{"compound": "KSc2AsS2", "space_group": "P-3m1", "method": "DFT-r2SCAN", "volume per atom [Å³/atom]": 22.3}
{"compound": "LaPtP", "space_group": "P63/mmc", "method": "DFT-r2SCAN", "volume per atom [Å³/atom]": 21.2}
{"compound": "In3I2Cl", "space_group": "Cmcm", "method": "r²SCAN+rVV10", "volume per atom [Å³/atom]": 33.8}
{"compound": "NiV3S6", "space_group": "P-1", "method": "DFT-r2SCAN", "volume per atom [Å³/atom]": 16.7}
{"compound": "Sc2InN", "space_group": "P63/mmc", "method": "DFT-PBEsol", "volume per atom [Å³/atom]": 16.7}
{"compound": "Y3Rh7Si2", "space_group": "R-3m", "method": "r²SCAN+rVV10", "volume per atom [Å³/atom]": 16.7}
{"compound": "KSbI4", "space_group": "C2/m", "method": "HSE06+D3", "volume per atom [Å³/atom]": 40.2}
{"compound": "Tl2Ge2Se5", "space_group": "C2/c", "method": "r²SCAN+rVV10", "volume per atom [Å³/atom]": 28.9, "measured": "volume = 29.15 Å³/atom (diffraction)"}